First-principles data

Within DFT-r2SCAN, Ba4PdPt3Si4 [R3] is found to have an average energy of a set of vacancies of 2.14 eV.

Within r2SCAN+rVV10, TiVGa6 [P4/mmm] is found to have a volume of 15 Å³ per atom.

Within r2SCAN+rVV10, the (010) surface of CaMgCd2S4 [Pc] is found to have a valence band maximum below the vacuum level of 5.8 eV.

Within r2SCAN+rVV10, SrAg2SiS4 [I222] is found to have a ρ_calc of 4.43 g/cm^3, an energy above the convex hull of competing phases of -14 meV atom⁻¹ and an E_coh of 4.20 eV atom⁻¹. When SrAg2SiS4 (tetragonal, I-42m) is measured, the density is 4.379 g/cm³ (X-ray density).

Within r2SCAN+D3, Sr6C [Pnma] (remark: the magnetic order is undecided) is found to have a maximum local magnetic moment of 0.02 μ_B, a μ_0M_s of 0.01 T and a spin polarization ratio at the Fermi energy (absolute value) of 14 %.

Within DFT-r2SCAN, Pt3Al7 [Im-3m] is found to have a ρ_calc of 7.73 g/cm^3, an energy above the convex hull of competing phases of 62 meV atom⁻¹, an E_coh of 5.03 eV atom⁻¹ and a total density of states (TDOS) at EF of 0.27 per eV per atom.

Zn5Ga16Sn3As24(001) surface [P2] was studied in DFT-r2SCAN, where its specific surface energy equals 0.7 J m-2.

Within DFT-r2SCAN, arsenic trioxide [Pna2_1] is found to have a ρ_calc of 3.95 g/cm^3, an energy above the convex hull of competing phases of -114 meV atom⁻¹ and an E_coh of 4.11 eV atom⁻¹. As measured, As2O3 (amorphous) has a density of 3.702 g/cm³. As measured, As2O3 (arsenolite, Fd-3m) has a cohesive energy of 4.1007 eV per atom (0 K).

CsNb3O8(010) surface [Cmcm] was studied in the study of adsorption in HSE06+D4 (starting from r2SCAN's structures), where its E_ads of OH (HSE06+D4) equals 2.43 eV.

Mg2ZnO3 [C2/m] was studied in DFT-HSE06, where its computed electronic band gap equals 5.0 eV.

FeGaCrO4 [Imma] was studied in r2SCAN+U, where its ρ_calc equals 5.41 g/cm^3 and its energy above the convex hull of competing phases equals 2 meV atom⁻¹.

Within r2SCAN+U, Hf2TiO6 [Pbcn] is found to have a shear modulus G of 77 GPa and a Young's modulus E of 201 GPa.

Within DFT-r2SCAN, KBaScWO6(210) surface [P4/nmm] is found to have a specific surface energy of 1.1 J m-2.

Within r2SCAN+rVV10, CaSnN2 [R-3m] is found to have a ρ_calc of 5.98 g/cm^3, an energy above the convex hull of competing phases of -129 meV atom⁻¹ and an E_coh of 4.52 eV atom⁻¹.

RbNaTeO3 [P21/c] was studied in r2SCAN+rVV10, where its magnetic moment equals 0.0 μ_B/atom.

Within band alignment (HSE06, as a correction to r2SCAN+rVV10), KNa2NbS4(101) surface [P-42_1c] (against: InP) (remark: about 1.2 eV more on a face of like energy) is found to have a barrier height min(Φe, Φh) from InP at the HSE06 level of -0.72 eV.

Within DFT-HSE06, CsVN2 [Fd-3m] is found to have a computed electronic band gap of 1.3 eV.

Within r2SCAN+rVV10, Bi2O3 [Pnma] is found to have a formation energy from the elements of -1.3 eV atom⁻¹. Experimentally, Bi2O3 (P21/c) has a formation enthalpy of -570.7 kJ/mol, or -1.183 eV/atom (298 K, Kubaschewski thermochemical tables).

Within DFT-r2SCAN, Li2Pt2Ga3Si(201) surface [P-4m2] is found to have a specific surface energy of 0.8 J m-2.

PdAu7(116) surface [I4/mmm] was studied in DFT-r2SCAN, where its workfunction equals 5.2 eV.

The (010) surface of Nd2NiIn [Cmcm] (no spin) was studied in DFT-PBEsol, where its specific surface energy equals 0.9 J m-2.

PdF2 [Pbcn] was studied in DFT-HSE06, where its computed minimum direct energy gap equals 3.53 eV, its computed Eg^SOC equals 3.31 eV, its ρ_calc equals 5.72 g/cm^3 and its energy above the convex hull of competing phases equals 12 meV atom⁻¹. In the lab, PdF2 (tetragonal, P42/mnm) shows a density of 5.8 g/cm³.

Rb6K2Na3InAl4F24 [R3m] was studied in DFT-r2SCAN, where its computed electronic band gap equals 5.6 eV.

Within r2SCAN+U, Ba2SrLa2Cu2Ti3O15 [Pma2] (remark: the crystal is unstable) is found to have an energy required to liberate one O2 molecule of 0.98 eV per molecule.